PbSn4Te5 (I4/m, #87) by PET-OMat-S (machine-learned potential) -> modulus of rigidity (Hill average) 20.06 GPa, Young's modulus (Voigt–Reuss–Hill average) 51.08 GPa, Poisson's ratio (Voigt–Reuss–Hill average) 0.274, longitudinal wave velocity of the polycrystalline aggregate 3.132 km s⁻¹, shear sound speed (polycrystalline) 1.748 km s⁻¹, θD from elastic constants 179.9 K
Ag4Ir5 (I4/mmm, #139) by MACE-MPA-0 (machine-learned potential) -> modulus of rigidity (Hill average) 78.12 GPa, Young's modulus (Voigt–Reuss–Hill average) 203.7 GPa, elastic tensor component C11 389.6 GPa, elastic tensor component C12 99.49 GPa, elastic tensor component C13 112.3 GPa, elastic tensor component C33 199.7 GPa
L10 NbIr by PET-OMat-S (machine-learned potential) -> modulus of rigidity (Hill average) 94.20 GPa, Young's modulus (Voigt–Reuss–Hill average) 250.7 GPa, elastic tensor component C11 402.1 GPa, elastic tensor component C12 133.2 GPa, elastic tensor component C13 186.3 GPa, elastic tensor component C33 408.8 GPa [lab value: Young's modulus 268 GPa (L1_0)]
CuZn2AlTe4 (Aem2) by SevenNet-0 (machine-learned potential) -> modulus of rigidity (Hill average) 16.47 GPa, Young's modulus (Voigt–Reuss–Hill average) 44.26 GPa, highest Γ-point phonon frequency of the simulation cell 305.7 cm^-1, configurational energy (I-42m ordering taken as zero) 9.738 meV atom⁻¹, Poisson's ratio (Voigt–Reuss–Hill average) 0.343, longitudinal wave velocity of the polycrystalline aggregate 3.617 km s⁻¹
AgCuHgGeTe4 (I-4, #82) by PET-OMAD-S (machine-learned potential) -> modulus of rigidity (Hill average) 14.97 GPa, Young's modulus (Voigt–Reuss–Hill average) 40.65 GPa, elastic tensor component C11 61.86 GPa, elastic tensor component C12 42.02 GPa, elastic tensor component C13 41.74 GPa, elastic tensor component C33 55.51 GPa
KCd2Mg2As3 (R-3m, #166) by MACE-MPA-0 (machine-learned potential) -> modulus of rigidity (Hill average) 15.09 GPa, Young's modulus (Voigt–Reuss–Hill average) 39.24 GPa, elastic tensor component C11 62.33 GPa, elastic tensor component C12 32.46 GPa, elastic tensor component C13 19.48 GPa, elastic tensor component C33 39.77 GPa
Sb4O2S2TeSe (P-1, #2), P-1 order with 100% unlike pairs by MACE-MPA-0+D3(BJ) (machine-learned potential) -> modulus of rigidity (Hill average) 14.44 GPa, Young's modulus (Voigt–Reuss–Hill average) 37.42 GPa, highest Γ-point phonon frequency of the simulation cell 542.9 cm^-1, configurational energy (Cm ordering taken as zero) 0.285 meV atom⁻¹, Poisson's ratio (Voigt–Reuss–Hill average) 0.296
Zr3IrNi3Si5 (R3m) by MACE-MPA-0 (machine-learned potential) -> modulus of rigidity (Hill average) 16.19 GPa, Young's modulus (Voigt–Reuss–Hill average) 46.52 GPa, elastic tensor component C11 162.1 GPa, elastic tensor component C12 94.34 GPa, elastic tensor component C13 105.7 GPa, elastic tensor component C33 158.4 GPa
Ba6SnO8 (Fm-3m, #225) by rigid-ion Morse (force field) -> modulus of rigidity (Hill average) 32.58 GPa, Young's modulus (Voigt–Reuss–Hill average) 82.28 GPa, elastic tensor component C11 117.9 GPa, elastic tensor component C12 27.80 GPa, elastic tensor component C44 26.17 GPa, Poisson's ratio (Voigt–Reuss–Hill average) 0.263
Ba2GeTe3 (P-3m1, #164), on the lattice of Ba2SnTe3 by DFT (LDA) -> modulus of rigidity (Hill average) 20.36 GPa, Young's modulus (Voigt–Reuss–Hill average) 51.30 GPa, elastic tensor component C11 59.42 GPa, elastic tensor component C12 16.01 GPa, elastic tensor component C13 28.35 GPa
RuAuP (F-43m, #216) by PET-OMat-S (machine-learned potential) -> modulus of rigidity (Hill average) 38.21 GPa, Young's modulus (Voigt–Reuss–Hill average) 106.8 GPa, elastic tensor component C11 258.4 GPa, elastic tensor component C12 131.0 GPa, elastic tensor component C44 26.78 GPa, Poisson's ratio (Voigt–Reuss–Hill average) 0.397
LiRhSi2O6 (R3) by CHGNet 0.3.0 (machine-learned potential) -> modulus of rigidity (Hill average) 87.95 GPa, Young's modulus (Voigt–Reuss–Hill average) 228.1 GPa, elastic tensor component C11 345.8 GPa, elastic tensor component C12 143.9 GPa, elastic tensor component C13 100.1 GPa, elastic tensor component C33 310.6 GPa
YRh2GaGe (P4/nmm, #129) by MACE-MPA-0 (machine-learned potential) -> modulus of rigidity (Hill average) 29.25 GPa, Young's modulus (Voigt–Reuss–Hill average) 81.07 GPa, elastic tensor component C11 151.3 GPa, elastic tensor component C12 85.45 GPa, elastic tensor component C13 110.4 GPa, elastic tensor component C33 158.6 GPa
V5Mo4 (P-3m1, #164) by PET-OMat-S (machine-learned potential) -> modulus of rigidity (Hill average) 43.08 GPa, Young's modulus (Voigt–Reuss–Hill average) 121.0 GPa, elastic tensor component C11 265.3 GPa, elastic tensor component C12 171.1 GPa, elastic tensor component C13 194.6 GPa, elastic tensor component C33 248.6 GPa
CdGaAlSe3Te (P1, #1) by PET-MAD-S 1.6 (machine-learned potential) -> modulus of rigidity (Hill average) 19.90 GPa, Young's modulus (Voigt–Reuss–Hill average) 50.27 GPa, Poisson's ratio (Voigt–Reuss–Hill average) 0.263, longitudinal wave velocity of the polycrystalline aggregate 3.557 km s⁻¹, shear sound speed (polycrystalline) 2.017 km s⁻¹, θD from elastic constants 220.3 K
ilmenite-type CaSnO3 by DFT-PBEsol -> modulus of rigidity (Hill average) 57.67 GPa, Young's modulus (Voigt–Reuss–Hill average) 151.0 GPa, elastic tensor component C11 241.0 GPa, elastic tensor component C12 123.1 GPa, elastic tensor component C13 78.93 GPa [lab value: CaSnO3 (Pnma): shear modulus 88 GPa (powder, ultrasonic interferometry)]